Task: estimate the GGA-PBE result for Mn₆Sn₄C (#194).
Answer: cell length a 5.394 Å and lattice constant c 13.72 Å

Q: What does r²SCAN give for indium monosulfide (InS) (#186)?
A: The formation energy from the elements is -0.41 eV/atom.
Experiment gives InS (Pnnm) a formation enthalpy of -33 kcal/mol (298 K).

Task: estimate the GGA-PBEsol result for CaAg₂O₂ (#141) (remark: without LO-TO splitting).
Answer: top zone-centre optical mode 563 cm^-1

Task: estimate the PBE+D3 result for MgGa2N2 (R-3m).
Answer: formation energy from the elements -0.57 eV/atom

Task: estimate the HSE06@PBE result for CSi3O8 (P3m1).
Answer: computed minimum direct energy gap 7.149 eV

Q: What does PET-OMat-S (machine-learned potential) give for Co2TaO4 (Imma)?
A: The B0 is 143 GPa.

Task: estimate the PET-OMAD-S (machine-learned potential) result for Ag₂InGaTe₄ (#42).
Answer: formation energy from the elements -0.20 eV/atom

Q: What does r²SCAN give for tungsten disulphide (WS₂) (#14)?
A: The density of electronic states g(E) within roughly 0.4 eV on either side of the Fermi level is 0.236 states/eV per atom.

Task: estimate the GGA-PBEsol result for FeCo₃ (#25).
Answer: density of electronic states g(E) within roughly 0.2 eV on either side of the Fermi level 1.128 states/eV per atom, Fermi velocity averaged over the Fermi surface 2.123 10⁵ m/s, near-EF spin polarization -64.80 % and maximum local spin moment 2.454 Bohr magnetons

Task: estimate the GGA-PBE result for Sr₂CdGaBi₄ (#119).
Answer: computed bandgap energy 0.00 eV

Q: What does DFT-LDA give for a sheet of MoTe2 (-1% biaxial strain in its plane)?
A: The directionally averaged hole effective mass (harmonic mean) is 0.707 m₀, the energy relative to the unstrained structure is 2.649 meV per atom and the average in-plane stress σ2D (+ tensile, − compressive) is -1.219 N/m.

Task: estimate the PET-MAD-S 1.6 (machine-learned potential) result for Mg5HgS3Te3 (P3m1).
Answer: G_Hill 16.20 GPa, aggregate Young's modulus Y (VRH) 43.24 GPa, single-crystal elastic constant C11 67.37 GPa, single-crystal elastic constant C12 33.14 GPa, single-crystal elastic constant C13 29.29 GPa and single-crystal elastic constant C33 74.22 GPa

Task: estimate the GGA-PBE result for ordered Ga₀.₅Al₀.₅N (#156) (under biaxial strain of -1.5% in the (0001) plane, other dimensions fixed).
Answer: directionally averaged hole effective mass (harmonic mean) 0.705 m₀, energy relative to the unstrained structure 7.791 meV per atom and average in-plane stress (tensile positive) -7.497 GPa

Task: estimate the GGA-PBEsol result for Heusler MnNi2Sn (Fm-3m).
Answer: volume 13.2 Å^3/atom
In experiments on it, the volume is 13.91 Å³/atom (diffraction).

Q: What does MACE-MPA-0 (machine-learned potential) give for Li2PtH4 (I4/mmm)?
A: The G_Hill is 19.12 GPa, the aggregate Young's modulus Y (VRH) is 49.40 GPa, the single-crystal elastic constant C11 is 99.95 GPa, the single-crystal elastic constant C12 is 7.43 GPa, the single-crystal elastic constant C13 is 16.73 GPa and the single-crystal elastic constant C33 is 75.96 GPa.

Task: estimate the GGA-PBEsol result for CsBrF (I4/mmm) (+1.5% biaxial strain in the (001) plane).
Answer: cell length a 4.343 Å, lattice constant c 19.47 Å, volumetric mass density 4.193 g/cm3, avg. NN distance rNN 2.559 Å, shortest F–neighbor distance in the first coordination shell 2.406 Å and maximum first-shell F–neighbour separation r_max 2.406 Å